NiO in #194 / r²SCAN+U / formation energy -1.2 eV/atom [experimental value: NiO (Fm-3m): formation enthalpy = -239.7 kJ/mol, or -1.242 eV/atom (298 K, Kubaschewski thermochemical tables)]
CaRuSb2Te6 in P2/m / r2SCAN / formation energy -0.5 eV/atom
Ba3YN3 in C2/m / r2SCAN / formation energy -0.9 eV/atom
Be$_{2}$PdBr$_{4}$Cl$_{2}$ in #12 / optB86b-vdW / formation energy -1.0 eV/atom
Al$_{2}$S$_{3}$ in #60 / r2SCAN / formation energy -1.1 eV/atom [experimental value: Al2S3 (P61): formation enthalpy = -724 kJ/mol (single crystal, 298 K)]
CaMnBeAs$_{2}$ in #156 / r2SCAN / formation energy -0.8 eV/atom
Nb$_{3}$Ge in #86, no spin / r2SCAN / formation energy -0.4 eV/atom
chalcopyrite MgSiAs$_{2}$ / r2SCAN / formation energy -0.4 eV/atom